Benchmark for C2H6PONSCl2 (P-1)

Volume: calculated: r2SCAN+rVV10 12.73 Å³/atom | measured: 13.27 Å³/atom (143 K, diffraction)